mBJ gives Bi1 Nb1 O6 Sr2 [Pmm2, No. 25] a computed Eg of 1.59 eV.
PET-OMAD-S+D3(BJ) (machine-learned potential) predicts that As7 Ga3 In4 [R3m, No. 160] (R3m order with 29% unlike pairs) has a c44 of 24.15 GPa, a Poisson's ratio (Voigt–Reuss–Hill average) of 0.301, a HV (empirical estimate) of 4.277 GPa, a polycrystalline longitudinal sound velocity of 4.202 km/s, a S-wave velocity of the polycrystalline material of 2.241 km/s and an elastic Debye temperature θD of 254.6 K.
PET-OMat-S (machine-learned potential) gives β-PbO2 [P42/mnm] (-0.8% uniaxial strain along [110]) a volume of 14.8 A^3/atom. Experiment gives unstrained PbO2 (P42/mnm) a volume of 13.88 Å³/atom (diffraction).
PET-OMAD-S (machine-learned potential) predicts that Hf2 O8 Ti1 Zr1 [I-42m, No. 121] (-0.8% uniaxial strain along [100]) has a volume of 10.7 A^3/atom.
r2SCAN+SOC gives Ag1 Se1 Tl1 [Pnma, No. 62] a volume of 24.6 A^3/atom. When it is measured, the volume is 25.11 Å³/atom (diffraction).
PBE0@PBE predicts that Ba2 O6 Sn1 Zr1 [Fm-3m, No. 225] has a computed smallest valence-to-conduction band gap at the same k-point of 6.747 eV. In experiments on BaZr0.5Sn0.5O3 (alloy, Pm-3m), the band gap is 4.2 eV (UV-vis diffuse reflectance at room temperature).
SevenNet-l3i5 (machine-learned potential) gives HfMo2N3 [P63/mmc] a VRH shear modulus G of 92.90 GPa, a Hill-averaged Young's modulus of 238.5 GPa, an E − E(P-6m2 ordering) of 1.806 meV per atom, a Poisson's ratio (Voigt–Reuss–Hill average) of 0.284, a polycrystalline longitudinal sound velocity of 5.434 km/s and a S-wave velocity of the polycrystalline material of 2.986 km/s.
r2SCAN+D3(BJ) predicts that Bi8 Te9 [R-3m, No. 166] has an E_f of -0.24 eV/atom. Experiment gives it a formation enthalpy of -286.9 kJ/mol (powder, 298 K, EMF of concentration cells).
PBE predicts that Co1 Cu2 Ti1 [P4mm, No. 99] (+1.5% biaxial strain in the (001) plane, other dimensions held) (remark: doubtful) has an average in-plane stress (tensile positive) of 5.159 GPa.
PBEsol predicts that Ge1 Si1 [R-3m, No. 166] (+0.5% biaxial strain in the (0001) plane) has a computed Eg of 0.38 eV. Measurements on Si0.5Ge0.5 (alloy, amorphous) find an optical gap of 1.45 eV (film, hydrogenated a-Si,Ge:H, about 50 at.% Ge, glow discharge, Tauc plot).
PBEsol predicts that a sheet of MoS2 (+0.8% biaxial strain in its plane) has a CBM depth below vacuum of 4.31 eV.
PBE+D3(BJ) gives As1 Bi1 Se2 Te1 [R3m, No. 160] a volumetric mass density of 7.091 g/cc, an average nearest-neighbor distance of 2.849 angstrom, a unit-cell parameter a of 4.051 angstrom, a length of lattice vector c of 28.14 angstrom and a ⟨dNN⟩ (As site, 6-fold coordination) of 2.847 angstrom.